{"compound": "Ca2InNbO6", "space_group": "P21/c", "method": "RPBE", "mean atomic volume [Å³ per atom]": 13, "lab value": "volume 12.52 Å³/atom (diffraction)"}
{"compound": "D022 niobium trialuminide", "method": "GGA-PBEsol", "mean atomic volume [Å³ per atom]": 16}
{"compound": "Zr5Pb3", "space_group": "No. 193", "method": "LAK", "mean atomic volume [Å³ per atom]": 25, "lab value": "volume 23.04 Å³/atom (diffraction)"}
{"compound": "KYbW2O8 (KYbW)", "space_group": "No. 15", "method": "rev-vdW-DF2", "mean atomic volume [Å³ per atom]": 13}
{"compound": "demicheleite-(Cl) (bismuth sulfide chloride)", "space_group": "No. 62", "method": "HSE06+D3", "mean atomic volume [Å³ per atom]": 24, "lab value": "volume 25.79 Å³/atom (diffraction)"}
{"compound": "Zn3In2S6", "space_group": "No. 156", "method": "r2SCAN+D4", "mean atomic volume [Å³ per atom]": 21, "lab value": "volume 22.29 Å³/atom (diffraction)"}
{"compound": "TiOCl", "space_group": "Pmmn", "method": "revPBE+D3", "mean atomic volume [Å³ per atom]": 16, "lab value": "volume 17.14 Å³/atom (diffraction)"}
{"compound": "Hf5Sn3", "space_group": "No. 193", "method": "r2SCAN+D3", "mean atomic volume [Å³ per atom]": 22, "lab value": "volume 21.79 Å³/atom (diffraction)"}
{"compound": "Li2PbGeS4", "space_group": "No. 121", "method": "r2SCAN+D3", "mean atomic volume [Å³ per atom]": 20}
{"compound": "CrF3 (chromium trifluoride)", "space_group": "No. 167", "method": "B3LYP", "mean atomic volume [Å³ per atom]": 13}
{"compound": "alpha-iron tetraphosphide", "method": "B3LYP", "mean atomic volume [Å³ per atom]": 15, "lab value": "FeP4 (C2221): volume 14.13 Å³/atom (diffraction)"}
{"compound": "K2EuSiSe5", "space_group": "No. 14", "method": "vdW-DF3-opt2", "mean atomic volume [Å³ per atom]": 28, "lab value": "volume 28.44 Å³/atom (171 K, diffraction)"}
{"compound": "Bi2CdS4", "space_group": "No. 12", "method": "vdW-DF2", "mean atomic volume [Å³ per atom]": 28}
{"compound": "fluorite-type titanium dihydride", "method": "optB88-vdW", "mean atomic volume [Å³ per atom]": 7, "lab value": "volume 7.42 Å³/atom (diffraction)"}
{"compound": "marcasite-type RuP2", "space_group": "Pnnm", "method": "MS2", "mean atomic volume [Å³ per atom]": 14, "lab value": "volume 14.42 Å³/atom (diffraction)"}
{"compound": "BaMnO3 (barium manganese trioxide)", "space_group": "No. 186", "method": "DFT-LDA", "mean atomic volume [Å³ per atom]": 13, "lab value": "BaMnO3 (P63/mmc): volume 13.03 Å³/atom (diffraction)"}
{"compound": "Li2In2GeS6", "space_group": "Cc", "method": "r2SCAN meta-GGA", "mean atomic volume [Å³ per atom]": 23, "lab value": "volume 22.29 Å³/atom (296 K, diffraction)"}
{"compound": "cryolite (trisodium hexafluoroaluminate)", "method": "GGA-PBEsol", "mean atomic volume [Å³ per atom]": 12, "lab value": "volume 11.79 Å³/atom (295 K, diffraction)"}
{"compound": "Sc2Co", "space_group": "No. 140", "method": "GGA-PBEsol", "mean atomic volume [Å³ per atom]": 18, "lab value": "volume 19.04 Å³/atom (diffraction)"}
{"compound": "TlBiTe2 (thallium bismuth ditelluride)", "space_group": "No. 166", "method": "r2SCAN+D3", "mean atomic volume [Å³ per atom]": 35}
{"compound": "CdTe (cadmium(II) telluride)", "method": "HSE06 hybrid DFT", "mean atomic volume [Å³ per atom]": 35, "lab value": "volume 34.01 Å³/atom (diffraction)"}
{"compound": "Mg7Si4O14(OH)2", "space_group": "No. 5", "method": "HSE06 hybrid DFT", "mean atomic volume [Å³ per atom]": 9, "lab value": "Mg7Si4O14(OH)2 (Pmma): volume 9.28 Å³/atom (diffraction)"}
{"compound": "Hg3Se2Br2", "space_group": "No. 12", "method": "rVV10", "mean atomic volume [Å³ per atom]": 30, "lab value": "volume 28.79 Å³/atom (diffraction)"}
{"compound": "LiNO3", "space_group": "R-3c", "method": "GGA-PBEsol", "mean atomic volume [Å³ per atom]": 10}